Calculated properties

Compound & Symmetry & System & Method & Remark & Result & experiment \\
\hline
ordered LaNiSn$_{0.5}$Si$_{0.5}$As & P4mm, no. 99 & -0.5% biaxial strain in the (001) plane & DFT-r2SCAN & - & volume 21.6 Å³ per atom & - \\
silver aluminum sulfide (AgAlS$_{2}$) & P3m1, no. 156 & +0.5% uniaxial strain along [11-20] & AM05 & - & volume 18.0 Å³ per atom & unstrained AgAlS2 (P3m1): volume 18.14 Å³/atom (diffraction) \\
CrMn3Ni2 & Amm2 & - & DFT-PBEsol & - & volume 10.4 Å³ per atom & - \\
AgTi$_{7}$ intermetallic & Fm$\bar{3}$m, no. 225 & - & revTPSS & doubtful: it includes the strain energy of another functional's geometry & formation energy 0.10 eV per atom & - \\
AlBN$_{2}$ & P3m1, no. 156 & +1.5% biaxial strain in the (0001) plane & GW (G0W0 from PBE) & - & calculated band gap 5.77 eV & - \\
Mg$_{2}$Al intermetallic & Pnma, no. 62 & - & SevenNet-l3i5 (machine-learned potential) & - & elastic Debye temperature 291.0 K & - \\
barium calcium ruthenium selenide (Ba$_{2}$CaRuSe$_{6}$) & I4/m, no. 87 & - & DFT-PBEsol & - & magnetic moment 0.03 μB per atom & - \\
Cu4O3 & I41/amd & -2.4% biaxial strain in the (110) plane, other dimensions held & DFT-PBEsol & - & magnetic moment 0.12 μB per atom & - \\
thortveitite-type In$_{2}$Ge$_{2}$O$_{7}$ & C2/m, no. 12 & -2.4% biaxial strain in the (100) plane & DFT-PBEsol & - & volume 12.8 Å³ per atom & unstrained In2Ge2O7 (C2/m): volume 12.54 Å³/atom (diffraction) \\
Hg$_{2}$Zn$_{4}$SeTe$_{5}$ & P3m1, no. 156 & - & HSEsol & - & calculated band gap 0.42 eV & - \\
MgTe & F-43m & - & DFT (LDA) & - & median energy of the optical transitions 4.831 eV & - \\
SrNiYTaO6 & F-43m & - & DFT-r2SCAN & - & formation energy -2.87 eV per atom & - \\
Y$_{4}$S$_{3}$O$_{4}$ & Amm2, no. 38 & - & SevenNet-l3i5 (machine-learned potential) & without LO-TO splitting & highest zone-center phonon 555 cm⁻¹ & - \\
AgHF$_{2}$ & P6$_{3}$/mmc, no. 194 & - & RPA@r2SCAN & - & formation energy -1.31 eV per atom & - \\
TaNbZn6 & P4/mmm & - & DFT (LDA) & - & density of states within about 0.2 eV of the Fermi level 0.341 states/eV per atom & - \\
Ta$_{3}$Nb$_{4}$C$_{2}$N$_{5}$ & R3m, no. 160 & - & DFT-PBEsol & - & calculated band gap 0.00 eV & - \\
titanium vanadium oxide (Ti$_{3}$VO$_{8}$) & Immm, no. 71 & +1.5% biaxial strain in the (100) plane, other dimensions held & DFT-r2SCAN & - & magnetic moment 0.08 μB per atom & - \\
GaAl2As3 & P3m1 & - & HSE06@PBE & - & calculated band gap 1.87 eV & - \\
potassium sodium zinc oxide (KNaZn$_{3}$O$_{4}$) & Cm, no. 8 & +1.5% biaxial strain in the (001) plane & DFT-r2SCAN & - & volume 13.6 Å³ per atom & - \\
sodium niobium oxide (NaNbO$_{2}$) & P$\bar{6}$m2, no. 187 & - & MACE-MPA-0 (machine-learned potential) & - & bulk modulus 140 GPa & - \\
ordered Cd$_{0.6}$Zn$_{0.4}$Te & R3m, no. 160 & - & DFT-r2SCAN & - & calculated band gap 1.19 eV & Cd0.6Zn0.4Te (alloy, F-43m): band gap 1.84 eV (film, 4.5 K, exciton photoluminescence plus binding energy) \\
gadolinium copper oxide (GdCu$_{2}$O$_{4}$) & I4$_{1}$/a, no. 88 & - & DFT-PBEsol & - & calculated band gap 0.00 eV & - \\
CaMnSb2 & P4/nmm & +3% biaxial strain in the (001) plane & DFT-PBEsol & - & volume 24.7 Å³ per atom & - \\
Pu3Sn & P4mm & - & DFT-PBEsol & - & density of states within about 0.4 eV of the Fermi level 3.283 states/eV per atom; largest spin moment on one atom 4.989 μB & - \\
double perovskite Ba2MoNiO6 & Fm-3m & - & PBEsol+DMFT & not the ground state & largest lasting moment of a d shell in the paramagnet 1.847 μB; largest instantaneous moment of a d shell 1.898 μB & - \\
cesium magnesium germanide (Cs$_{2}$MgGe) & Cmcm, no. 63 & on the lattice of Cs2MgPb & DFT-PBEsol & - & bulk modulus 6 GPa & - \\
YPdAl$_{5}$ intermetallic & P4/mmm, no. 123 & - & DFT-PBEsol & - & elastic constant C33 195.8 GPa; elastic constant C44 59.19 GPa; Poisson's ratio (Hill average) 0.227; longitudinal speed of sound in a polycrystal 6.450 km/s; transverse speed of sound in a polycrystal 3.832 km/s; elastic Debye temperature 482.2 K & - \\
RhN2 & Pnnm & +1.6% uniaxial strain along [010], other dimensions held & DFT (LDA) & - & density of states within about 0.2 eV of the Fermi level 0.534 states/eV per atom & - \\
C$_{6}$H$_{16}$ClN & P31c, no. 159 & - & CAM-B3LYP & - & calculated smallest direct gap 10.39 eV & - \\
CoCu$_{3}$ intermetallic & Pm$\bar{3}$m, no. 221 & spins parallel & DFT-HSE06 & - & largest spin moment on one atom 1.903 μB & - \\
TiPtAl$_{2}$ intermetallic & P2$_{1}$/m, no. 11 & - & DFT-PBEsol & - & formation energy -0.69 eV per atom & - \\
Ga$_{5}$Al$_{2}$As$_{5}$Sb$_{2}$ & R3m, no. 160 & - & DFT-r2SCAN & - & calculated band gap 0.00 eV & - \\